Computed values

SevenNet-l3i5 (machine-learned potential) predicts that KBiRu2O6 in Imm2 (uniaxially strained by -4.5% along [001]) has a cell volume per atom of 12.4 Å3/atom. PET-OMat-S (machine-learned potential) predicts that PdNi3Ge2Si2 in Pm (uniaxially strained by -2% along [100]) has a cell volume per atom of 13.6 Å3/atom. GFN1-xTB (tight binding) predicts that NbW3S7Se in P3m1 (uniaxially strained by +2% along [1-100]) has a cell volume per atom of 17.4 Å3/atom. r²SCAN predicts that ordered AgIn0.5Ga0.5Se2 in I-4 has a cell volume per atom of 26.5 Å3/atom. PET-OMat-S (machine-learned potential) predicts that Li2Ag4ZnPb in R-3m has a cell volume per atom of 18.0 Å3/atom. PBE+U predicts that Ag2Fe2Si2O7 in Ama2 has a cell volume per atom of 13.7 Å3/atom. PET-MAD-S 1.6 (machine-learned potential) gives Sc4InN5 in R-3m a cell volume per atom of 11.5 Å3/atom. PBE+U predicts that La4CuCrO8 in P4/mmm has a cell volume per atom of 14.8 Å3/atom. PET-MAD-S 1.6 (machine-learned potential) gives HfSi in Cmcm (remark: doubtful: it relaxed to a cell whose proportions differ from the given one's by over 8%) a cell volume per atom of 19.4 Å3/atom. Measurements on HfSi (Pnma) find a volume of 16.97 Å³/atom (diffraction). GFN1-xTB (tight binding) gives ordered AlP0.875Sb0.125 in Cm a cell volume per atom of 21.8 Å3/atom. r²SCAN+rVV10 gives SnTiS2Se2 in P3m1 (+1% biaxial strain in the (0001) plane) a cell volume per atom of 23.1 Å3/atom. MACE-MPA-0 (machine-learned potential) gives Sr3Al2Sn2 in Immm (+1.5% biaxial strain in the (001) plane) a cell volume per atom of 32.3 Å3/atom. In the lab, unstrained Sr3Al2Sn2 (Immm) shows a volume of 31.21 Å³/atom (diffraction).